## HgMnBa2S4 in P4/mmm, tetragonal
optB86b-vdW results
total magnetic moment per atom: 0.53 Bohr magnetons per atom

## ordered TaMoSe2.5Te1.5 in P3m1, trigonal
PBE+D3(BJ) results
remark: doubtful
total magnetic moment per atom: 0.06 Bohr magnetons per atom

## NiFe in Pmmn
r2SCAN results
total magnetic moment per atom: 1.71 Bohr magnetons per atom
measured: Fe0.5Ni0.5 (alloy, Fm-3m): saturation moment per atom = 1.69 μB (experimental value quoted from Swartzendruber et al.)

## ordered W0.5Mo0.5SbCl in P-6m2, hexagonal
rVV10 results
total magnetic moment per atom: 0.09 Bohr magnetons per atom

## FeCuK2F6 in P4/mmm, tetragonal
PBEsol results
total magnetic moment per atom: 0.46 Bohr magnetons per atom

## PdPt8Fe7 in Cmmm, orthorhombic
PBE results
total magnetic moment per atom: 1.46 Bohr magnetons per atom

## Cr2Ti3Na4O12 in P1, triclinic
r2SCAN results
total magnetic moment per atom: 0.19 Bohr magnetons per atom

## tetragonal MoO2
PBEsol results
total magnetic moment per atom: 0.62 Bohr magnetons per atom

## TiTaO4 in Cmmm, orthorhombic, +1.5% equibiaxial strain in (100), other strain components zero
PBE results
total magnetic moment per atom: 0.13 Bohr magnetons per atom

## RhMnB2P2 in Pm, monoclinic
PBEsol results
total magnetic moment per atom: 0.32 Bohr magnetons per atom

## Zr3VN4 in Pm-3m, +0.5% biaxial strain in the (001) plane
PBE results
total magnetic moment per atom: 0.00 Bohr magnetons per atom

## AlNi3Pd3Fe in P-4m2, tetragonal
SCAN results
total magnetic moment per atom: 0.74 Bohr magnetons per atom

## hexagonal SnFe3
PBEsol results
total magnetic moment per atom: 1.71 Bohr magnetons per atom
measured: saturation moment per atom = 1.7 μB (single crystal, 2 K, SQUID magnetometry)

## Al2PtCo in P4/mmm, tetragonal
PBEsol results
total magnetic moment per atom: 0.19 Bohr magnetons per atom

## Ni in Fm-3m, cubic, (111) plane strained biaxially by +2.4%
PBE results
total magnetic moment per atom: 0.62 Bohr magnetons per atom
measured: unstrained Ni (Fm-3m): saturation moment per atom = 0.616 μB

## MnRhAsBi in P3m1, trigonal
PBEsol results
total magnetic moment per atom: 0.98 Bohr magnetons per atom

## Ni3Fe in R-3m
PBE results
total magnetic moment per atom: 1.08 Bohr magnetons per atom
measured: Ni3Fe (Cu3Au type, Pm-3m): saturation moment per atom = 1.2 μB (0 K, ordered state)

## PbNi7O12 in R-3, rhombohedral
PBE+U results
total magnetic moment per atom: 0.40 Bohr magnetons per atom

## AgNiGe2O6 in C2/c
r2SCAN results
total magnetic moment per atom: 0.00 Bohr magnetons per atom

## CrSe in P63mc
PBEsol results
total magnetic moment per atom: 2.00 Bohr magnetons per atom

## ZnMnCd2Te4 in Cm, monoclinic, uniaxial ε_[100] = +3%, ε_⊥ = 0
PBE results
total magnetic moment per atom: 0.62 Bohr magnetons per atom

## NbVO4 in Pmma, orthorhombic
BLYP results
total magnetic moment per atom: 0.27 Bohr magnetons per atom

## Ru2LaKO6 in P4/mmm, tetragonal
PBE results
total magnetic moment per atom: 0.09 Bohr magnetons per atom

## Ta2MnFe in P4/mmm
PBE results
total magnetic moment per atom: 0.19 Bohr magnetons per atom

## VMoSe4 in P-6m2, on the lattice of NbMoSe4
PBE+D3(BJ) results
total magnetic moment per atom: 0.15 Bohr magnetons per atom

## rhombohedral FeBiO3 in R3c, rhombohedral, at 5 gigapascals
PBEsol+U results
total magnetic moment per atom: 0.00 Bohr magnetons per atom
measured: FeBiO3 (perovskite): saturation moment per atom = 0.01 μB (in a saturating field, 5 K, weak ferromagnetism of canted antiferromagnet, epitaxial film, SQUID magnetometry)

## Sr2FeCuO6 in Fm-3m
PBE results
total magnetic moment per atom: 0.34 Bohr magnetons per atom

## Mn2SiTeO7 in Cm, -0.8% biaxial strain in the (001) plane
PBEsol results
total magnetic moment per atom: 0.73 Bohr magnetons per atom

## Pt2FeMn in I-4m2, tetragonal, -0.5% [001] uniaxial strain
LDA (VWN) results
total magnetic moment per atom: 0.12 Bohr magnetons per atom

## Ni5Fe3 in Pmm2, orthorhombic
PBE+D2 results
total magnetic moment per atom: 1.40 Bohr magnetons per atom

## ordered Cs1.5K0.5VF6 in P-4m2, tetragonal
PBE+U results
total magnetic moment per atom: 0.11 Bohr magnetons per atom

## CoCr3S4Br4, ultrathin sheet, -1.2% uniaxial strain along the shortest lattice vector
PBE+U results
total magnetic moment per atom: 0.92 Bohr magnetons per atom